DFT results

Zn₄Ni₃Ge₄ (P4̄3m, no. 215)
functional: r2SCAN
crystal density: 7.22 g/cm3
cohesive energy: 3.31 eV atom⁻¹
electronic density of states at the Fermi level N(EF): 0.412 per eV per atom

Be₃MgTe₄ (Pmn2₁, no. 31)
functional: HSEsol
calculated band gap Eg: 2.9 eV

Al2Si7As2 (R3m)
functional: Boltzmann transport at a constant relaxation time (r2SCAN's bands fitted to HSE06's, with spin-orbit coupling)
thermopower at 300 K for electron doping of 10²⁰ cm⁻³ within the constant scattering time approximation: -114 uV/K
p-type conductivity mass at 300 K and a doping level of 10²⁰ cm⁻³: 1.63 m_e
Seebeck coefficient at 300 K and a hole concentration of 10²⁰ cm⁻³ in the constant relaxation time approximation: 132 uV/K
n-type PF_best/PF_worst at 300 K and the optimal doping for the best axis: 36.0
best-to-worst-axis S²σ ratio at 300 K, at the hole concentration that maximizes the best-axis S²σ: 19.6
Nv*K* for electrons (n = 10²⁰ cm⁻³, T = 300 K): 3.9

NbHfC₂ (R3̄m, no. 166)
functional: r2SCAN
volume: 12 Å³ per atom

AlBeCaSiSb (P3m1, no. 156)
functional: r2SCAN, with independent particles
film extinction coefficient at 365 nm: 2.91
n_film(365 nm): 3.95

NiLa₂Ge₆ (Cmce, no. 64)
functional: r2SCAN
square root of the Fermi-surface average of v_F²: 3.70 10⁵ m/s
ωp,mid/ωp,min: 1.5

IrPt₂TeSe₅ (Pm, no. 6)
functional: r2SCAN
bulk elastic modulus: 55 GPa

MgGaF3 (Pm-3m)
functional: r2SCAN
formation enthalpy: -2.9 eV atom⁻¹

MoWNbY₄LaO₁₆ (P1̄, no. 2), temperature: 300
functional: Boltzmann equation in PET-MAD, on a structure that the potential relaxed and DFT didn't
average lattice thermal conductivity at 300 K from the Boltzmann transport equation with a machine-learned potential: 2.04 W/(m·K)
lattice thermal conductivity along the most conductive direction at 300 K from the Boltzmann transport equation with a machine-learned potential: 2.56 W/(m·K)
smallest eigenvalue of κ_lat (ML potential, phonon BTE, T = 300 K): 1.72 W/(m·K)
κph anisotropy ratio (max/min, 300 K, MLFF + BTE): 1.49
average isotopically pure lattice thermal conductivity at 300 K (BTE, machine-learning potential): 2.05 W/(m·K)
average phonon linewidth-to-frequency ratio at 300 K from the Boltzmann transport equation with a machine-learned interatomic potential: 2.50 %

MoV₇Nb₃Ti (P3m1, no. 156)
functional: r2SCAN
crystal density: 7.09 g/cm3
formation energy with respect to competing phases: 6 meV per atom
cohesive energy: 5.23 eV atom⁻¹
electronic density of states at the Fermi level N(EF): 0.92 per eV per atom

BaLu2O4 (Cmcm)
functional: HSE06
calculated Eg^dir: 4.43 eV

Al₂Ag₂Te₃S (C2, no. 5)
functional: r2SCAN+rVV10
crystal density: 5.14 g/cm3
formation energy with respect to competing phases: 37 meV per atom
cohesive energy: 3.55 eV atom⁻¹

Cu3SnO4 (C2/m)
functional: r2SCAN+U
formation enthalpy: -1.1 eV atom⁻¹

NbTa₃ (Pm3̄n, no. 223)
functional: r2SCAN
net magnetization: 0.0 μB per atom

LiYMgWN4 (Pc)
functional: r2SCAN
modulus of elasticity in shear: 25 GPa
modulus of elasticity: 67 GPa

Mg2CdS3 (Cmc21)
functional: r2SCAN
energy separation to the next conduction band at the CBM: 1.27 eV
minimum splitting between the top two valence bands near the VBM: 0.00 eV
hole effective mass in the lightest direction: 1.38 m_e
effective hole mass mh* along the direction of largest mass: 2.41 m_e
absolute VBM offset between spin channels: 0.00 eV
vertical energy spacing from the valence band edge to the next band below: 0.02 eV

SnCu₂Mg (P6₃/mmc, no. 194), (101̄3) face
functional: r2SCAN
WF: 4.0 eV

Li3MgCu2GaSi (P-4m2), spin-orbit: if heavy
functional: r2SCAN
r2SCAN resistivity of a square wire of width 8 nm at 300 K, including any spin-orbit correction: 21.1 uOhm cm

WSeS (P6̄m2, no. 187)
functional: HSE06
calculated band gap Eg: 1.2 eV
expt.: WSeS (P3m1): optical gap = 1.84 eV (film, 1 layer, photoluminescence band centre)

Cu₄Pr₃Ba₂ (Immm, no. 71)
functional: r2SCAN+rVV10
remark: 4f moments left out
net magnetization: 0.0 μB per atom

Be₂CuBS₄ (P4̄2m, no. 111)
functional: HSE06
calculated Eg^dir: 2.84 eV

SnMg₂Li₆S₆ (R3̄, no. 148)
functional: r2SCAN
calculated band gap Eg: 2.7 eV

CoScB₂ (Cmcm, no. 63), spin-orbit: if heavy
functional: anisotropic Eliashberg theory in r2SCAN
r2SCAN superconducting critical temperature from the anisotropic Eliashberg equations with any spin–orbit coupling (SOC) correction applied: 0.1 K

SnBa₃S (Pnma, no. 62)
functional: r2SCAN+rVV10
net magnetization: 0.0 μB per atom